DFT results

- Heusler FeCo2Ge [Fm-3m], Pb substituting for Fe, 1 in 8: r2SCAN density of states within about 0.4 eV of the Fermi energy 0.223 states/eV per atom, spin polarization near the Fermi level 45.17 %, total magnetization of the cell 44 Bohr magnetons, highest spin magnetic moment among all atomic sites 3.145 Bohr magnetons
- Ba4MgAg2 [P63/mmc], neutral Mg-on-Ag antisite, 42-atom cell: SOGGA density of states within about 0.4 eV of the Fermi energy 0.988 states/eV per atom
- MoPt [Pmma], (110) surface, 4.6 Å film: rMS-RPBEl workfunction 4.7 eV
- Ruddlesden-Popper Sr2TiO4 [No. 139], selenium replacing oxygen (next to 1 Ti), 2.78% Se: LDA calculated largest eigenvalue gap in the neighborhood of the Fermi level 1.597 eV, calculated E_LUMO − E_HOMO 1.597 eV [expt.: undoped Sr2TiO4 (I4/mmm): band gap = 3.52 eV (powder, 295 K, diffuse reflectance)]
- K4CdBr6 [No. 167]: N12 calculated largest eigenvalue gap in the neighborhood of the Fermi level 3.294 eV, calculated E_LUMO − E_HOMO 3.294 eV
- BiTeCl [P63mc], sheet, 3 layers: r2SCAN+D3(BJ) average nearest-neighbour interatomic distance 2.968 Å, vertical height h between the lowest and highest atoms 16.03 Å, mean interlayer spacing ⟨d⟩ 6.335 Å
- Mn3Fe3Pt2Ni2 [No. 99], aluminum replacing iron (next to 8 Fe and 4 Mn), 8.33% Al: PBEsol a 2.714 Å, lattice parameter c 16.73 Å, average distance from the dopant site to its 12 nearest neighbors 2.570 Å, relative variation of the volume per atom 0.748 %
- V2Pt3Zn [No. 123]: PBEsol density of states within about 0.2 eV of the Fermi energy 0.588 states/eV per atom
- Na2BiInSe4 [No. 10]: r2SCAN a 7.120 Å, unit-cell parameter b 4.098 Å, lattice parameter c 7.400 Å, lattice parameter β (conventional cell) 108.6 °
- Hf5C4N(010) [No. 71], 6.9 Å film: PBEsol surface formation energy 1.9 J m-2
- Co2PtCu4 [P1]: r2SCAN density of states within about 0.4 eV of the Fermi energy 0.545 states/eV per atom, spin polarization near the Fermi level -48.10 %, highest spin magnetic moment among all atomic sites 1.948 Bohr magnetons
- Cd3Zn2S2Te3(100) [No. 44], 8.6 Å film: LDA conduction band minimum below the vacuum level 4.2 eV